First-principles data

crystal  symmetry  case  method  remark  result  measured
TiSi2C3  No. 156  -  HSE06  -  calculated smallest direct gap 2.040 eV  -
Sc2SbBi  No. 194  at a pressure of 2 GPa  PBEsol  -  calculated electronic band gap 0.00 eV  -
CV2  No. 164  -  LDA  without LO-TO splitting  highest-frequency Γ mode without LO–TO splitting 712 cm⁻¹  -
BaScCuTe3  No. 11  -  r2SCAN  -  average distance from the Ba site to its 10 nearest neighbors 3.618 Å  -
HgSc4As4S  No. 160  -  MACE-MPA-0 (machine-learned potential)  -  bulk modulus 53 GPa  -
NiAgSn8  C222  -  MACE-MPA-0 (machine-learned potential)  -  ΔEf -0.04 eV per atom  -
SrNi2Si2N  I4/mmm  -  PBEsol+DMFT  -  largest screened d-shell local moment in the paramagnetic phase 0.056 μB; largest instantaneous d-shell magnetic moment 0.973 μB; mass enhancement m*/m 1.162  -
L12 Pd3Sn  Pm-3m  -  LAK  -  calculated electronic band gap 0.00 eV  -
FeGa  No. 221  -  SevenNet-0 (machine-learned potential)  -  atomic volume 12.3 Å³ per atom  FeGa (R-3m): volume 13.33 Å³/atom (diffraction)
La3ZnN  P4/mmm  -  PBEsol  -  bulk resistivity at room temperature 37.9 μΩ-cm  -
Pb4SSe2Te  No. 10  biaxial ε∥ = -1.6%, (001) plane  PBEsol  -  strain-induced change in total energy 2.989 meV/atom; mean in-plane normal stress in the tension-positive convention -1.091 GPa  -
Mg4SeTe3  No. 160  (0001) plane strained biaxially by -2.4%, remaining dimensions unchanged  r2SCAN  -  low-frequency dielectric constant 7.0  -